Simulation summary

WC run on zinc blende Si0.5Ge0.5, uniaxial strain ∥ [110]: +1.5% (remark: without LO-TO splitting) finished: top optical phonon = 409 cm⁻¹ [expt.: Si0.5Ge0.5 (diamond-type random alloy, Fd-3m): highest zone-centre phonon = 490 cm⁻¹ (film, 300 K, Raman scattering)]
r2SCAN run on Rh2TiY (space group P4/mmm) finished: energy of formation = -0.82 eV per atom
r²SCAN+SOC run on PtTa4 (space group I4/m) finished: calculated band gap = 0.00 eV
LDA (VWN) run on Zn3AuSc3Si2 (space group P-62m) finished: density of states within about 0.2 eV of the Fermi level = 0.257 states/eV per atom